Calculated properties

Compound  Symmetry  Case  Functional  Remark  Calculated VBM–CBM gap [eV]  observed
CuFeSi  No. 63  at p = 8 GPa  DFT-PBEsol  -  0.0  -
MgHgSe₂  No. 160  constrained to the HgMgS₂ lattice  DFT-PBEsol  -  0.5  -
CrVB₄  No. 51  constrained to the VWB₄ lattice  HSE12s  -  0.0  -
Sn₂AuNi₃  No. 156  -  DFT-HSE06  -  0.0  -
B1 ZnS  -  -  EV93  doubtful: the gap is so narrow that the bands may be crossed or inverted  0.1  ZnS (phase not stated): band gap 3.8 eV (298 K)
Ag4SiGeS6  P1  -  GW (G0W0@r2SCAN)  -  2.0  -
InAgTe₂  No. 29  -  DFT-HSE06  -  0.5  InAgTe2 (I-42d): band gap 1.0 eV (bulk)
In4BiTe3  I4/mmm  -  OFR2  -  0.0  -
CdNa₄As₂  No. 166  biaxial ε∥ = -1.2%, (0001) plane  DFT-HSE06  -  1.0  -
B8 BaO  -  biaxial ε∥ = -0.8%, (112̄0) plane  DFT-HSE06  -  3.8  unstrained BaO (phase not stated): band gap 3.8 eV (123 to 303 K)
BiSbS₄  No. 1  P1 chemical order, 60% hetero-pairs  B1WC  -  1.7  -
Al₃AgNi₄  No. 123  -  MS-B86bl  -  0.0  -
KNbO3  Amm2  at 2.5 GPa  RS-DDH  -  3.7  -
SnCoCl₆  No. 148  -  MN15  -  5.1  -
C₂H₈Cl₂N₄Te₂Zn  No. 2  -  r2SCAN+D3(BJ)  -  3.0  -
ε-FeSi  P213  +1.5% uniaxial strain along [110]  M06-SX  doubtful: the k-points may have missed a band edge, or a crossing of bands  2.1  unstrained FeSi (P213): band gap 0.06 eV (electrical transport)